According to r²SCAN, a (001)-oriented orthorhombic BeRh2O4 surface (Pnma) has a surface energy σ of 1.53 J/m^2.

According to r²SCAN, Hf5InSb3 (P63/mcm) has a formation enthalpy of -0.49 eV per atom.

At the r²SCAN+rVV10 level, monoclinic Cu2HgGeTe4 (P21/m) shows a weighted surface energy γ̄ (Wulff shape) of 0.30 J/m^2, a Wulff area fraction of the main facet family of 33 %, an equilibrium morphology flatness of 1.06, a degree of elongation of the equilibrium particle shape of 1.43, a Wulff shape sphericity Ψ of 0.85 and a formation energy ΔEf for a 5 nm crystallite of 0.006 eV per atom.

At the GW (G0W0 from HSE06) level, wurtzite InAs (P63mc) (start: HSE06) shows a computed bandgap energy of 0.59 eV. In the lab, InAs (wurtzite, P63mc) shows a band gap of 0.44 eV (nanostructure, 300 K, polarized photocurrent spectroscopy).

At the r²SCAN+U level, tetragonal Pb2ThO4 (I4/mmm) shows a magnetic moment of 0.00 μB/atom.

According to r²SCAN, LuAlO3 (Pnma) has a computed direct band gap of 6.77 eV.

At the r²SCAN level, tetragonal Rh5IrAs3 (I-4m2) shows a modulus of elasticity in shear of 82 GPa and a Young's modulus (Y) of 218 GPa.

According to r²SCAN, monoclinic SiB2O5 (C2) has a self-trapped hole (STH) binding energy of 0.86 eV and a depth of the hole polaron level of 2.27 eV.